* Hf1 Mo1 N2 (Pnma): r2SCAN meta-GGA phonon MFP at 50% of cumulative κ<sub>L</sub> at 300 K from the Boltzmann transport equation with r2SCAN 45.8 nm, fractional four-phonon contribution to the inverse lifetime of heat-carrying phonons at 300 K from Boltzmann transport theory at the r2SCAN level 2.7 %, r2SCAN isotope effect P = (κ<sub>pure</sub> − κ<sub>nat</sub>)/κ<sub>nat</sub> on the lattice thermal conductivity at 300 K 6.3 %
* Hf3 N4 Sr1 (P6<sub>3</sub>/mmc): r2SCAN meta-GGA minimum plasma frequency over polarization directions 4.19 eV, middle principal plasma frequency normalised by the highest 1, fraction of incident solar radiation absorbed by a flat surface 37 %, daylight transmittance at a film thickness of 10 nm 82 %, plasmonic quality factor −ε<sub>1</sub>/ε<sub>2</sub> at 633 nm 2.74, power reflection coefficient at 633 nm 83 %
* Al1 O3 V1 (R-3): HSE06, on the structure from r2SCAN+U electronic part of the relative permittivity (ε<sub>el</sub>) 4.22
* Co2 Zn1 Zr2 (Immm): r2SCAN+rVV10 incompressibility 145 GPa
* Gd1 K1 S2 (R-3m): HSE06 hybrid DFT theoretical minimum direct band gap 3.26 eV [lab value: Gd1 K1 S2 (R-3m): band gap = 3.76 eV (doped, band edge in photoluminescence excitation)]
* N2 Si1 Ti3 (P6<sub>3</sub>/mmc): r2SCAN meta-GGA line resistivity at 8 nm linewidth and 300 K (square cross-section, r2SCAN with any spin-orbit coupling correction) 65.4 uOhm cm, electron momentum relaxation time at 300 K (Drude model) 9.23 fs, ρ<sub>ph</sub>(77 K) from Ziman's formula (r2SCAN, with any SOC correction) 3.96 uOhm cm, Drude plasma frequency calculated with r2SCAN 3.17 eV, r2SCAN phonon-limited temperature coefficient of resistivity α at 300 K with any correction for spin-orbit coupling 0.447 % per K, resistivity along the most resistive direction divided by that along the least resistive (r²SCAN, any spin-orbit correction included) 1.24
* Al1 Co1 Pt1(001) surface (Cmcm): r2SCAN meta-GGA specific surface energy 1.7 J/m²
* rhombohedral gallium fluoride: r2SCAN meta-GGA V/N 12 Å³/atom [lab value: volume = 11.77 Å³/atom (293 K, diffraction)]